Computed values

Formula, Space group, Case, experimental value, Method, Volume [Å³ per atom]
vanadium aluminum carbide MAX phase, "P63/mmc, hexagonal", biaxially strained by -1.5% in the (10-10) plane, -, optPBE-vdW, 11.8
HfTiWSn, P4mm, -, -, r2SCAN+SOC, 18.5
9R-barium ruthenate, "R-3m, rhombohedral", "ε_[0001] = +1.6%, uniaxial", unstrained BaRuO3 (R-3m): volume 13.78 Å³/atom (diffraction), HSE06, 13.7
tetragonal GdZn2Al2, "I4/mmm, tetragonal", -, -, PET-OMat-S (machine-learned potential), 18.8